WC run on BN (F-43m), -3% biaxial strain in the (110) plane finished: m_e* = 0.38 m₀
MS2 run on LiMgAs (F-43m), at 20 GPa finished: m_e* = 0.28 m₀
LDA run on rhombohedral NaS2Tl (R-3m) finished: m_e* = 0.36 m₀
MS2 run on rhombohedral NaO2Tl (R-3m), pressure: 4.5 GPa finished: m_e* = 0.24 m₀
PBEsol run on zinc-blende GaP (F-43m), -0.75% biaxial strain in the (001) plane finished: m_e* = 0.31 m₀ [experiment: GaP (F-43m): electron mass 0.25 m_e (n-type, cyclotron mass, B along [100], pulsed-field cyclotron resonance)]
PBEsol run on rock-salt CaSe (Fm-3m) finished: m_e* = 0.37 m₀
r2SCAN run on zinc-blende AlAs (F-43m), at 4 GPa finished: m_e* = 0.30 m₀ [experiment: AlAs (F-43m) at ambient pressure: electron mass 0.34 m_e (300 K, density-of-states, per valley)]
PBEsol run on cubic BrI3Rb4 (Pm-3m) finished: m_e* = 0.34 m₀
RPBE run on zinc-blende CdSe (F-43m), -1% biaxial strain in the (001) plane finished: m_e* = 0.06 m₀ [experiment: CdSe (F-43m): electron mass 0.119 m_e (film, doped, 10.5 nm, 4.2 K, cyclotron resonance)]
r2SCAN run on β-cristobalite SiO2 (I-42d), at 8 GPa finished: m_e* = 0.48 m₀ [experiment: SiO2 (amorphous): electron mass 0.5 m_e (film, tunnelling effective mass, thermally grown thin oxide, Fowler-Nordheim tunnelling)]
PBEsol run on Al2PAs (I-42d) (remark: doubtful) finished: m_e* = 0.31 m₀
PBEsol run on tetragonal GaN2Y (I-42d) (remark: doubtful) finished: m_e* = 0.59 m₀
revPBE+D3(BJ) run on TeZn, under biaxial strain of -1.2% in the (001) plane finished: m_e* = 0.10 m₀ [experiment: unstrained TeZn (cubic (Td), F-43m): electron mass 0.12 m_e (single crystal)]
LDA run on trigonal BGaP2 (P3m1), under biaxial strain of +2.4% in the (0001) plane (remark: doubtful) finished: m_e* = 0.34 m₀
PBE run on 3R-CuO2Rh finished: m_e* = 0.55 m₀
LDA run on B2PSb (P-4m2) finished: m_e* = 0.31 m₀
PBEsol run on delafossite CuInO2 (R-3m) finished: m_e* = 0.49 m₀
LDA run on defect chalcopyrite In2Se4Zn finished: m_e* = 0.09 m₀
LDA run on rhombohedral As2K4Zn (R-3m), pressure: 1.5 GPa finished: m_e* = 0.24 m₀
mBJ run on tetragonal S2SeZn3 (I-4m2) finished: m_e* = 0.24 m₀
WC run on Al3AsSb2 (P3m1), +3% uniaxial strain along [0001], other dimensions held (remark: doubtful: the gap is so narrow that the bands may be inverted) finished: m_e* = 0.08 m₀
PBEsol run on tetragonal Al2InN3 (I-4m2) finished: m_e* = 0.21 m₀
GFN1-xTB (tight binding) run on 3C-CSi, under uniaxial strain of -1% in the [001] direction finished: m_e* = 0.43 m₀ [experiment: unstrained CSi (zincblende, F-43m): electron mass 0.31 m_e]
PBEsol run on rhombohedral GeSi3 (R3m) finished: m_e* = 0.27 m₀
PBEsol run on double perovskite Cs2F6NaY finished: m_e* = 0.45 m₀
LDA run on trigonal MgO2Zn (P3m1), under uniaxial strain of +3% in the [0001] direction finished: m_e* = 0.25 m₀
optB88-vdW run on tetragonal AgAlTe2 (I-42d) finished: m_e* = 0.10 m₀
PBEsol run on half-Heusler GePtTi finished: m_e* = 0.54 m₀
revTPSS run on trigonal MgSe2Zn (P3m1), under biaxial strain of -1.5% in the (0001) plane finished: m_e* = 0.15 m₀
PBE run on tetragonal AlBN2 (P-4m2), +4.5% [001]/[100] shear strain finished: m_e* = 0.41 m₀
LDA run on corundum-type In2S3 finished: m_e* = 0.08 m₀
PBE run on cubic Li8O3Te (Pm-3m) finished: m_e* = 0.53 m₀